{"formula": "monoclinic ordered Ga0.5Al0.5As0.5P0.5", "sg": "Pm", "case": "-4.5% strain along the [010] axis, no transverse cell relaxation", "xc": "PBEsol", "mean nearest-neighbour (NN) spacing [Å]": 2.352, "shortest As–neighbor distance in the first coordination shell [Å]": 2.388, "longest As–X distance (X = first-shell neighbor) [Å]": 2.419}
{"formula": "cubic CoHf2", "sg": "Fm-3m", "xc": "PBEsol", "softest optical mode frequency at q = 0 (negative if unstable) [1/cm]": 159.7}
{"formula": "monoclinic ordered AlP0.6As0.4", "sg": "Cm", "xc": "PET-OMat-S (machine-learned potential)", "bulk modulus B0 [GPa]": 76}
{"formula": "tetragonal FePtNi6", "sg": "P4/mmm", "case": "[110], [001] shear strain component = +3.6%", "xc": "PET-OMat-S (machine-learned potential)", "strain energy Es [meV/atom]": 5.617, "shear stress τ [GPa]": 4.338}
{"formula": "orthorhombic NiGe", "sg": "Pnma", "case": "uniaxial [100] strain of +0.8%", "xc": "PBEsol", "V/N [Å³ per atom]": 13.1, "measured": "unstrained NiGe (Pnma): volume 13.40 Å³/atom (diffraction)"}
{"formula": "Ga2B2N3Sb", "sg": "Amm2", "xc": "PBE", "remark": "doubtful", "mean density of states in a window of roughly ±0.2 eV centred on EF [states/eV per atom]": 0.078}
{"formula": "monoclinic KAu3S2", "sg": "C2/m", "xc": "r²SCAN", "remark": "doubtful", "orientationally averaged effective hole mass (harmonic average) [m0]": 0.373}
{"formula": "ε-TaN", "sg": "P-62m", "xc": "r²SCAN+rVV10", "calculated band-gap energy [eV]": 0.00, "measured": "band gap 0 eV (ε, hexagonal, a metal, no gap)"}
{"formula": "tetragonal ordered Hf0.75Zr0.25O2", "sg": "P-42m", "case": "uniaxial [001] strain of -3%", "xc": "PBEsol", "conduction-band effective mass [m0]": 0.77}
{"formula": "orthorhombic Cs2EuAs5", "sg": "Cmc21", "xc": "PBE+U", "unit-cell edge length a [Å]": 8.300, "length of lattice vector b [Å]": 10.71, "length of lattice vector c [Å]": 12.26}
{"formula": "triclinic LiMnO2", "sg": "P-1", "case": "-3% (001) biaxial strain", "xc": "PBE", "orientationally averaged effective hole mass (harmonic average) [m0]": 2.154, "highest spin moment of any atom [Bohr magnetons]": 3.436, "strain energy Es [meV/atom]": 16.14, "half-trace of the in-plane stress tensor (compression negative) [GPa]": -8.994, "measured": "LiMnO2 (Pmmn): ordered moment 3.69 μB (for Mn, at 11 K, by neutron diffraction, on a powder)"}
{"formula": "tetragonal ZrVC2", "sg": "P4/mmm", "xc": "PET-OMAD-S (machine-learned potential)", "V/N [Å³ per atom]": 10.8}
{"formula": "orthorhombic Cu2FeSnS4", "sg": "Fmm2", "case": "uniaxial [100] strain of +0.5%", "xc": "PBEsol", "V/N [Å³ per atom]": 19.0, "measured": "unstrained Cu2FeSnS4 (P-42m): volume 19.84 Å³/atom (diffraction)"}
{"formula": "tetragonal ordered CdS0.5Se0.5", "sg": "P-4m2", "xc": "PET-MAD-S 1.6+D3(BJ) (machine-learned potential)", "softest optical mode frequency at q = 0 (negative if unstable) [1/cm]": 44.55}
{"formula": "ZrF4", "sg": "P2/c", "xc": "r²SCAN+D3(BJ)", "remark": "doubtful", "conduction-band effective mass [m0]": 3.38}
{"formula": "tetragonal SrAl2ZrO6", "sg": "P4/mmm", "xc": "PBEsol", "Hill shear modulus [GPa]": 142.0, "polycrystalline Young's modulus (Hill) [GPa]": 346.6, "elastic stiffness constant C11 [GPa]": 381.2, "elastic stiffness constant C12 [GPa]": 135.1, "elastic stiffness constant C13 [GPa]": 111.0}
{"formula": "tetragonal LuBiAl2O6", "sg": "P4/mmm", "case": "in the LuYAl2O6 lattice", "xc": "r²SCAN+rVV10", "calculated band-gap energy [eV]": 3.43}
{"formula": "tetragonal ordered In0.5Al0.5Sb", "sg": "P-4m2", "case": "under 2 GPa pressure", "xc": "r²SCAN", "volumetric change [%]": -3.633}
{"formula": "tetragonal ordered PbS0.4Se0.4Te0.2", "sg": "I-4m2", "xc": "HSE03", "calculated smallest valence-to-conduction band gap at the same k-point [eV]": 0.765}
{"formula": "tetragonal CsLa2CAs", "sg": "P4mm", "case": "in the CsY2CAs lattice", "xc": "PBE", "mean density of states in a window of roughly ±0.2 eV centred on EF [states/eV per atom]": 0.505}
{"formula": "hexagonal VN", "sg": "P-6m2", "case": "in the NbN lattice", "xc": "PBEsol", "calculated band-gap energy [eV]": 0.00, "measured": "unstrained VN (NaCl type, Fm-3m): band gap 0 eV (a metal, no gap)"}
{"formula": "rhombohedral InSbSe2Te", "sg": "R3m", "case": "in the BiSbSe2Te lattice", "xc": "PBEsol+D3", "softest optical mode frequency at q = 0 (negative if unstable) [1/cm]": 47.15}
{"formula": "Au2InGaO4", "sg": "C2/m", "xc": "PET-MAD-S 1.6 (machine-learned potential)", "V/N [Å³ per atom]": 13.4}
{"formula": "vacancy-ordered double perovskite Rb2SnBr6", "xc": "PBE+D3", "V/N [Å³ per atom]": 35.5}
{"formula": "tetragonal In3PAs2", "sg": "I-4m2", "xc": "PET-OMAD-S (machine-learned potential)", "elastic stiffness constant C44 [GPa]": 35.86, "VRH Poisson's ratio": 0.293, "theoretical Vickers hardness (Hv, empirical model) [GPa]": 4.047, "aggregate compressional wave velocity VP [km/s]": 4.147, "aggregate shear-wave velocity VS [km/s]": 2.242, "Debye temperature from elastic constants [K]": 247.5}
{"formula": "Mg6SeTe5", "sg": "Cmmm", "case": "+2.4% biaxial strain in the (001) plane", "xc": "PBEsol", "strain energy Es [meV/atom]": 9.024, "half-trace of the in-plane stress tensor (compression negative) [GPa]": 2.278}
{"formula": "cubic Sc4Co7Ge6", "sg": "Im-3m", "case": "uniaxial [111] strain of -0.8%", "xc": "r²SCAN", "V/N [Å³ per atom]": 13.8}
{"formula": "monoclinic SnPtSe4", "sg": "P2/m", "case": "+1% (100) biaxial strain", "xc": "r²SCAN+D3(BJ)", "longest Sn–X distance (X = first-shell neighbor) [Å]": 2.718, "out-of-plane strain normal to (100) [%]": -1.458}
{"formula": "Al4P2AsSb", "sg": "Cm", "xc": "SCAN", "calculated band-gap energy [eV]": 1.06}
{"formula": "rhombohedral ordered Mg0.5Zn0.5O", "sg": "R3m", "case": "+1.6% biaxial strain parallel to (0001), zero out-of-plane strain", "xc": "PBE", "remark": "without LO-TO splitting", "highest Γ-point phonon frequency [1/cm]": 510}
{"formula": "Pb2Sn3C5", "sg": "C2", "xc": "PBEsol", "V/N [Å³ per atom]": 17.3}
{"formula": "ZnSiN2", "sg": "R3m", "case": "-2.4% biaxial strain in the (0001) plane", "xc": "LDA", "softest optical mode frequency at q = 0 (negative if unstable) [1/cm]": 156.6}